Simulation summary

| compound | space group | case | functional | remark | result | measured |
|---|---|---|---|---|---|---|
| U₂Ni₂In intermetallic | P4/mbm | under biaxial strain of +2.4% in the (001) plane | DFT (PBEsol) | - | V/N 18 Å³ per atom | - |
| Sr₄Li₄AsPBi₂ | P6̄m2 | - | DFT (PBEsol) | - | V/N 26 Å³ per atom | - |
| CrGeAl₂ | I4/mmm | applied [100]–[001] shear of +5.4% | MS-B86bl | - | N(E) within ~0.4 eV of E_F 0.444 states/eV per atom; maximum spin magnetic moment on a single atom 2.520 μB | - |
| PdAu | Pm-3m | - | WC | - | V/N 16 Å³ per atom | - |
| MgTiCuGa intermetallic | Pmmm | - | HSE06 hybrid DFT | - | calculated E_gap 0.0 eV | - |
| Sc₂GeTe₄ | Fd3̄m | - | r2SCAN meta-GGA | - | hole eff. mass (directional harmonic avg.) 0.311 m_e; G_VRH 8.14 GPa; Young's modulus (Voigt–Reuss–Hill average) 22.96 GPa; c11 53.34 GPa; c12 37.20 GPa | - |
| PtNi₄ intermetallic | I4/m | under biaxial strain of +1.6% in the (001) plane | BLYP | - | N(E) within ~0.2 eV of E_F 1.495 states/eV per atom; spin polarization around the Fermi energy -74.67 %; maximum spin magnetic moment on a single atom 0.645 μB | - |
| Ba₄BiO₆ (barium bismuth oxide) | R3̄c | under biaxial strain of -2.4% in the (101̄0) plane | r²SCAN+D3(BJ)-ATM | - | N(E) within ~0.4 eV of E_F 0.235 states/eV per atom | - |
| CsInBiH | P3m1 | +2% biaxial strain in the (0001) plane, other dimensions held | sX-LDA | doubtful: the gap is so narrow that the bands may be crossed or inverted | calculated E_gap 0.0 eV | - |
| TiW₂Al₆ intermetallic | C222 | pressure: 3 GPa | DFT (PBEsol) | - | N(E) within ~0.2 eV of E_F 0.783 states/eV per atom | - |
| CF4 | Cmc21 | at 3 GPa | PET-MAD-S 1.6+D3(BJ) (machine-learned potential) | - | V/N 10 Å³ per atom | CF4 (C2/c) at ambient pressure: volume 13.28 Å³/atom (diffraction) |
| Ag₄Fe₂Sn₂Se₇S | Pm | pressure: 2 GPa | DFT (PBEsol) | - | N(E) within ~0.4 eV of E_F 0.375 states/eV per atom; maximum spin magnetic moment on a single atom 2.998 μB | - |
| Sr₂Ca₂Si₃GeN₄ | Pm | - | DFT-LDA | doubtful: it includes the strain energy of another functional's geometry | E_form -1.1 eV/atom | - |
| Pb₂Si₃C₂Ge₃ | R3m | - | rev-vdW-DF2 | - | N(E) within ~0.2 eV of E_F 0.204 states/eV per atom | - |
| SrCaLa₂Ag₂Se₆ | Pm | in the SrCaLa₂Ag₂Te₆ lattice | r²SCAN0 | - | calculated E_gap 3.0 eV | - |
| VPt₃Se₅Te₃ | P3m1 | - | PBEsol+DMFT | - | largest screened d-shell local moment in the paramagnetic phase 2.166 μB; largest instantaneous d-electron local moment 2.597 μB | - |
| BaLi₂Pd intermetallic | Cmcm | - | PET-OMat-S (machine-learned potential) | - | lowest optical phonon frequency at Γ (imaginary shown as negative) 51.40 cm^-1 | - |
| Au₇Ge (gold germanide) | Fm3̄m | - | DFT (PBEsol) | - | V/N 17 Å³ per atom | - |
| CrPSe₄ | C2/m | - | r²SCAN+rVV10 | - | mass density 5.153 g/cm^3; average distance from each atom to its closest neighbor 2.452 angstrom; unit-cell parameter a 12.27 angstrom; b 3.426 angstrom; c lattice constant 6.207 angstrom; β angle of the conventional unit cell 99.89 ° | - |
| Sc₂Ni₉Ga intermetallic | P4/mmm | - | r2SCAN meta-GGA | doubtful | K_0 173 GPa | - |
| MnNi₆Hg intermetallic | P6̄m2 | - | r2SCAN meta-GGA | - | N(E) within ~0.2 eV of E_F 0.745 states/eV per atom; spin polarization around the Fermi energy -56.50 %; maximum spin magnetic moment on a single atom 3.808 μB | - |
| GdAgOS | P4/nmm | - | HSE06 hybrid DFT | - | c33 107.4 GPa; c44 22.24 GPa; maximum spin magnetic moment on a single atom 6.934 μB; isotropic Poisson ratio (VRH) 0.312; v_L (polycrystal) 4.197 km/s; S-wave velocity of the polycrystalline material 2.194 km/s | - |
| AgFe2SbTe4 | Aem2 | +1.2% biaxial strain in the (001) plane | r2SCAN meta-GGA | doubtful: it relaxed to a cell whose proportions differ from the given one's by over 8% | net spin moment 0.0 Bohr magnetons per atom | - |
| MnFe₃Si₄ (manganese iron silicide) | R3 | under biaxial strain of +0.8% in the (0001) plane | DFT (PBEsol) | - | N(E) within ~0.2 eV of E_F 0.796 states/eV per atom; spin polarization around the Fermi energy -21.35 %; strain energy 2.083 meV/atom; mean in-plane stress σ_∥ (positive = tensile) 3.908 GPa | - |
| CdTiSO₆ | P3̄1c | - | r2SCAN meta-GGA | - | hole eff. mass (directional harmonic avg.) 1.529 m_e | - |
| YAg₂In₂ intermetallic | I4/mmm | - | PET-MAD-S 1.6 (machine-learned potential) | - | V/N 23 Å³ per atom | - |
| CoPd₅ intermetallic | R32 | pressure: 3 GPa | MS-PBEl | - | net spin moment 0.7 Bohr magnetons per atom | - |
| UGeS | P4/nmm | - | DFT (PBEsol) | - | net spin moment 0.6 Bohr magnetons per atom | - |
| C₂H₁₂Ga₂N₂ | P2₁/c | applied [001]–[010] shear of +2.25% | r²SCAN+rVV10 | - | average electron effective mass 1.02 m_e | - |
| VCu₅ intermetallic | Cmmm | in the VIr₅ lattice | OFR2 | - | net spin moment 0.4 Bohr magnetons per atom | - |
| MoRu2Al6 | Fmmm | - | DFT (PBEsol) | - | E_form -0.5 eV/atom | - |
| IrGe | P21/c | - | HSE06 hybrid DFT | - | calculated E_gap 0.0 eV | IrGe (Pnma): band gap 0 eV (a metal, no gap) |